CoY3 in Cmcm, No. 63 was studied in r2SCAN, where its volume equals 26.3 Å³/atom.

InAlFe3Si3 in P-1, No. 2 (+1% (001) biaxial strain) was studied in MACE-MPA-0 (machine-learned potential), where its volume equals 13.1 Å³/atom.

Sn3Rh4HfLa2 in P-4m2, No. 115 was studied in PET-MAD-S 1.6 (machine-learned potential), where its volume equals 21.8 Å³/atom.

CoFe2Ni3 in Cm, No. 8 was studied in MACE-MPA-0 (machine-learned potential), where its volume equals 11.3 Å³/atom.

As measured, Hf7Ca2O16 (R-3) has a volume of 12.21 Å³/atom (diffraction). Hf7Ca2O16 in R-3, No. 148 was studied in PBEsol, where its volume equals 12.0 Å³/atom.

Ni2Ir2Ru3 in R-3m, No. 166 (+1% (10-10) biaxial strain) was studied in MACE-MPA-0 (machine-learned potential), where its volume equals 13.6 Å³/atom.

Within r2SCAN, Al5RhCo4 in P4/mmm, No. 123 is found to have a volume of 11.7 Å³/atom.

Within r2SCAN, Co2Cu3In5 in P3m1 (at 8 GPa) is found to have a volume of 16.3 Å³/atom.

NiKCs2F6 in Fm-3m, No. 225 was studied in r2SCAN, where its volume equals 17.7 Å³/atom.

BiRhSe in P213, No. 198 (+2% (111) biaxial strain) was studied in HSE06, where its volume equals 21.3 Å³/atom.

SbAs3Se6 in P21/m was studied in PET-OMAD-S+D3(BJ) (machine-learned potential), where its volume equals 22.6 Å³/atom.

Within MACE-MPA-0 (machine-learned potential), NiMnS2O8 in P-3m1, No. 164 is found to have a volume of 12.0 Å³/atom.

PbBa2Te3 in P-3m1, No. 164 was studied in PBEsol, where its volume equals 39.1 Å³/atom.

YGe3 in Cmcm (at 8 GPa) was studied in r2SCAN+D3(BJ)-ATM, where its volume equals 18.8 Å³/atom.

Within r2SCAN, famatinite-type In0.75Ga0.25As in I-42m, No. 121 (uniaxial strain ε = +3% along [001]) is found to have a volume of 27.2 Å³/atom.

Within SCAN+rVV10, In3AlAs4 in Cmmm is found to have a volume of 21.6 Å³/atom.